Simulation summary

C16 Zr2Ni (I4/mcm) by MS2 -> cell length a 6.452 angstrom, c 5.204 angstrom [measured: a = 6.487, c = 5.266 Å (diffraction)]
fcc Al by HSE06 -> cell length a 4.020 angstrom [measured: a = 4.05 Å]
manganese boride (MnB4) (P21/c, monoclinic) by PBE -> V/N 7.2 A^3/atom [measured: MnB4 (C2/m): volume = 7.33 Å³/atom (diffraction)]
calcite CaCO3 (R-3c, rhombohedral) by PBE, Reuss's bound, as under hydrostatic pressure -> bulk elastic modulus 70 GPa [measured: bulk modulus = 70.2 GPa (calcite, isotropic average, wave velocity)]
Tl4PbTe3 (I4/mcm), on the r2SCAN+rVV10 structure by r2SCANh -> theoretical E_g^dir 0.69 eV [measured: band gap = 0.19 eV (tetragonal, single crystal, ellipsometry / UV-vis diffuse reflectance)]
rhodium silicide (RhSi) (P21/c, monoclinic) by PET-OMATPES (a learned potential that was trained on r2SCAN), at its own relaxed structure and not DFT's -> formation energy per atom -0.80 eV per atom [measured: RhSi (P213): formation enthalpy = -122.17 kJ/mol]
ytterbium iron oxide (YbFe2O4) (R-3m, rhombohedral) by r2SCAN -> V/N 12.2 A^3/atom [measured: volume = 12.33 Å³/atom (diffraction)]
sodium tungsten oxide (Na2WO4) (Fd-3m, cubic) by B3LYP -> formation energy per atom -2.37 eV per atom [measured: formation enthalpy = -1543.9 kJ/mol]
potassium oxide (K2O2) (Cmce, orthorhombic) by PBEsol -> formation energy per atom -1.11 eV per atom [measured: formation enthalpy = -496 kJ/mol (298 K)]
beta-pyrochlore RbOs2O6 by LAK -> longitudinal acoustic velocity (v_L) 5.83 km s⁻¹, transverse sound speed c_T 3.41 km s⁻¹, θ_D 459 K [measured: Debye temperature = 186 K (β-pyrochlore)]
cubic Laves phase HfMo2 by HSE06 -> formation energy per atom -0.15 eV per atom [measured: formation enthalpy = -19.2 kJ/mol (powder, high-temperature direct synthesis calorimetry)]
Li2EuGeS4 (I-42m, tetragonal), structure relaxed at the r²SCAN level by HSE06 -> theoretical band gap 2.13 eV [measured: band gap = 2.54 eV]
Na3Li(SO4)2·6H2O (R3c, rhombohedral) by B3LYP -> theoretical band gap 7.11 eV
RhSn2 (I4/mcm) by HSE06 -> formation energy per atom -0.49 eV per atom
Ba3Zr2S7 (P42/mnm) by optB86b-vdW -> cell length a 7.088 angstrom, c 25.247 angstrom [measured: a = 7.079, c = 25.437 Å (n=2 Ruddlesden-Popper, with octahedral rotation, single crystal, single-crystal X-ray diffraction)]
zinc-blende InSb by r2SCAN+D4 -> elastic stiffness coefficient c33 64.9 GPa, elastic stiffness coefficient c44 29.9 GPa, elastic stiffness coefficient c66 29.9 GPa [measured: C44 = 30.2 GPa (single crystal, 300 K)]
intermetallic GdAl2 (Fd-3m, cubic) by AM05 -> formation energy per atom -0.54 eV per atom
skutterudite LaRu4P12 by r2SCANh -> rigidity modulus μ of the isotropic aggregate 115 GPa, E_iso 285 GPa, isotropic Poisson's ratio 0.238, elastic stiffness coefficient c11 326 GPa, elastic stiffness coefficient c12 109 GPa, elastic stiffness coefficient c13 109 GPa
beryllonite (NaBePO4) (P21/c) by HSE06+D3 -> static dielectric constant 6.1
cesium copper iodide (Cs3Cu2I5) (Pnma, orthorhombic) by rVV10 -> theoretical band gap 2.24 eV [measured: optical gap = 4.25 eV (as the lowest-energy peak, at 10 K, by photoluminescence excitation spectroscopy, on a single crystal)]
Ti3GeC2 (P63/mmc) by r2SCAN+D4 -> net spin moment 0.00 Bohr magnetons per atom
Cs3Bi2Br9 (P-3m1), on the r2SCAN+rVV10 structure by TASK -> theoretical band gap 3.51 eV [measured: optical gap = 2.6 eV (trigonal layered perovskite derivative, powder, UV-vis diffuse reflectance)]
hcp Zn (P63/mmc) by optB86b-vdW -> cell length a 2.609 angstrom, c 5.026 angstrom [measured: a = 2.665, c = 4.947 Å (293 K)]
intermetallic Co2Al5 (P63/mmc, hexagonal) by vdW-DF2 -> cell length a 7.782 angstrom, c 7.693 angstrom [measured: a = 7.656, c = 7.593 Å]